chalcopyrite magnesium silicon phosphide
functional: PET-OMat-S (machine-learned potential)
elastic stiffness c44: 51.09 GPa
ν_H: 0.295
longitudinal wave velocity of the polycrystalline aggregate: 7.135 km/s
aggregate shear-wave velocity V_S: 3.849 km/s
Debye temperature Θ_D from the average sound velocity: 462.3 K

TaW (Pm-3m)
functional: EAM (force field)
ΔE_mix vs. Im-3m W and Im-3m Ta: 8.893 meV/atom

InAlPSb (Pmm2), Si(P) center, 1 in 8
functional: DFT (PBEsol)
cell length a: 4.129 Å
b-axis length: 4.287 Å
c-axis length: 6.121 Å
doped-site bond distance d_avg, averaged over the 4 nearest neighbours: 2.506 Å
relative variation of the volume per atom: 0.427 %

LiCdPtSn (110) surface (F-43m), 9.2 Å film
functional: r2SCAN meta-GGA
mean NN distance: 2.769 Å
film thickness measured between the outermost atomic centers: 8.377 Å
shortest interatomic distance: 2.657 Å

VNi2, film with its surfaces parallel to the (001) planes, about 8 Å thick, with Pt for the outermost Ni
functional: DFT (PBE)
electronic density of states near the Fermi level (within about 0.2 eV): 1.075 states/eV per atom

AuAg (Pmmn)
functional: EAM (force field)
mean atomic volume: 16.8 Å³ per atom

BiSbSeTe2 (R3m), isolated sheet, 1 layer
functional: PBE0@PBE
calculated minimum vertical band gap: 1.997 eV

ZnMn2Se4 (Fd-3m)
functional: PW91
electronic density of states near the Fermi level (within about 0.4 eV): 0.558 states/eV per atom
near-E_F spin polarization: 19.24 %
largest local magnetic moment (spin contribution): 3.466 μB

Ni2GeSi (P21)
functional: r2SCAN meta-GGA
mean atomic volume: 12.0 Å³ per atom

VO2(B) (C2/m)
functional: MACE-MPA-0 (machine-learned potential)
mean atomic volume: 12.0 Å³ per atom
measured: volume 11.42 Å³/atom (diffraction)

HfSi3O8 (P2), V(Si)^0 center (site 3 of 3), 24-atom cell
functional: DFT (PBE)
net spin magnetic moment per cell: 3.999 μB
largest local magnetic moment (spin contribution): 0.440 μB

Cd4TeSe2S (P-42m)
functional: PBEsol+D3(BJ)
bulk modulus K: 56 GPa